CaSb2O6 in C2/m
functional: HSE06+BSE
binding energy of the first direct exciton: 0.632 eV
lowest optically allowed excitonic transition energy: 3.068 eV
n at 589 nm including e–h interaction: 1.970

Ag1 C2 Na1 in P4/mmm, tetragonal
functional: DFT (PBEsol)
static dielectric constant: 6.3

As3 Nb4 Rh4 Sb1 in P-43m, cubic
functional: r2SCAN meta-GGA
remark: without LO-TO splitting
highest-frequency Γ mode without LO–TO splitting: 241 cm⁻¹

Fe3GeAl2 in P4/mmm
functional: DFT (PBEsol)
net magnetization: 0.17 μB per atom

wurtzite ZnTe in P63mc, hexagonal, shear strain of +3.6% between the [11-20] and [0001] directions
functional: DFT (PBEsol)
calculated E_gap: 1.24 eV
expt.: ZnTe (P63mc): band gap 2.3 eV (nanostructure, micro-photoluminescence of single nanowires at room temperature)

K2PbTiTe4 in P2/m
functional: r2SCAN meta-GGA
calculated E_gap: 0.00 eV

Br6 Li2 Ru1 in R-3, rhombohedral
functional: rVV10
bulk modulus K: 22 GPa

tetragonal ZrO2
functional: r2SCAN meta-GGA
bulk modulus K: 193 GPa
expt.: ZrO2 (phase not stated): bulk modulus 212 GPa

Ag1 S2 Se1 Sr1 Y1 in Cmcm, orthorhombic
functional: LMBJ
orientationally averaged effective hole mass (harmonic average): 0.763 m₀

Be3 S2 Se2 Zn1 in R3m, rhombohedral, (0001) biaxial strain, ε = -4.5%
functional: DFT (PBEsol)
elastic strain energy: 40.98 meV per atom
average of the two in-plane principal stresses (tension taken as positive): -9.339 GPa

As1 Ba1 Ge1 Rh2 in I4mm, tetragonal, (001) biaxial strain, ε = +3%
functional: r2SCAN+SOC
volume: 22.1 Å^3/atom

Bi2 Lu1 Na1 O6 in R3, rhombohedral
functional: HSE06 hybrid DFT
calculated E_gap: 1.86 eV

C2 Cr1 Mo1 Ta1 V1 in P4mm, tetragonal, uniaxial strain ε = -1% along [110]
functional: PET-OMat-S (machine-learned potential)
volume: 11.5 Å^3/atom

chalcopyrite CdSiAs2 in I-42d, +1% biaxial strain in the (100) plane
functional: HSE06 hybrid DFT
volume: 24.2 Å^3/atom

C3 Ta2 V2 in R3m, rhombohedral
functional: HSE06 hybrid DFT
average DOS within approximately ±0.2 eV of the Fermi level: 0.234 states/eV per atom

Br1 Cs1 H2 Sn1 in Cm, monoclinic
functional: DFT (PBEsol)
remark: without LO-TO splitting
highest-frequency Γ mode without LO–TO splitting: 1503 cm⁻¹

Cl3 Na1 Ni1 in R-3, rhombohedral
functional: HISS
polycrystalline shear modulus in the Voigt-Reuss-Hill approximation: 16.98 GPa
E_Hill: 43.83 GPa
elastic modulus C11: 65.10 GPa
elastic modulus C12: 26.22 GPa
elastic modulus C13: 20.82 GPa
elastic modulus C33: 50.91 GPa

Cd1 Mg1 O3 Zn1 in P-3m1, trigonal, uniaxial strain ε = -1% along [0001]
functional: DFT (PBEsol)
remark: without LO-TO splitting
highest-frequency Γ mode without LO–TO splitting: 588 cm⁻¹

Ag1 Ca1 I1 Se1 in R-3m, rhombohedral
functional: HSE06+D3
remark: without LO-TO splitting
highest-frequency Γ mode without LO–TO splitting: 238 cm⁻¹

pyrite-type ZnO2
functional: r2SCAN meta-GGA
static dielectric constant: 9.9

Al1 As3 In3 Sb1 in Pmm2, orthorhombic
functional: DFT-LDA
volume: 27.5 Å^3/atom

Ga2 La1 in P6/mmm, hexagonal
functional: r2SCAN meta-GGA
formation energy: -0.82 eV per atom
expt.: formation enthalpy -207 kJ/mol (298.15 K, liquid gallium solution calorimetry)

Br6 Cs1 Li2 Sb1 in R-3, rhombohedral
functional: DFT (PBEsol)
orientationally averaged effective hole mass (harmonic average): 2.474 m₀
polycrystalline shear modulus in the Voigt-Reuss-Hill approximation: 6.32 GPa
E_Hill: 16.25 GPa
elastic modulus C11: 26.51 GPa
elastic modulus C12: 8.51 GPa

F6 Ir1 Sn1 in R-3, rhombohedral
functional: vdW-DF-cx
volume: 14.0 Å^3/atom

GeSi5N8 in F-43m, at 4 GPa
functional: HSE06 hybrid DFT
calculated E_gap: 4.92 eV

2H-ScCuO2 in P63/mmc, hexagonal, P = 5 GPa
functional: PET-OMat-S+D3(BJ) (machine-learned potential)
average lattice thermal conductivity at 300 K: 15.80 W/m·K
κph(300 K) perpendicular to the c axis: 15.69 W/m·K
κL,c(300 K): 16.03 W/m·K
average κL at 300 K (isotopically pure): 16.07 W/m·K

TiTe in I41md
functional: DFT-LDA
remark: without LO-TO splitting
highest-frequency Γ mode without LO–TO splitting: 267 cm⁻¹

Cd1 Pb3 Se4 in Pm-3m, cubic
functional: PET-OMat-S (machine-learned potential)
polycrystalline shear modulus in the Voigt-Reuss-Hill approximation: 23.79 GPa
E_Hill: 61.33 GPa
max. Γ phonon freq. (computed cell): 89.03 cm⁻¹
νH: 0.289
vL (polycrystal): 3.246 km/s
polycrystalline transverse sound velocity: 1.769 km/s

In1 Ir2 Zr1 in I4/mmm, tetragonal
functional: r2SCAN meta-GGA
volumetric mass density: 14.35 g/cc
avg. NN distance rNN: 2.830 Å
cell length a: 4.328 Å
lattice parameter c: 7.296 Å
mean distance between the zirconium site and the 12 closest atoms: 2.907 Å

Al1 B2 N3 in I-4m2, tetragonal, P = 4.5 GPa
functional: PBEsol0
calculated E_gap: 5.20 eV

zinc-blende CdS in F-43m, cubic
functional: WC
volume: 24.9 Å^3/atom
expt.: volume 24.81 Å³/atom (diffraction)

As1 Br5 Sn4 in C2/m, monoclinic
functional: PET-OMat-S (machine-learned potential)
polycrystalline shear modulus in the Voigt-Reuss-Hill approximation: 5.52 GPa
E_Hill: 14.16 GPa
max. Γ phonon freq. (computed cell): 156.5 cm⁻¹
νH: 0.283
vL (polycrystal): 2.034 km/s
polycrystalline transverse sound velocity: 1.119 km/s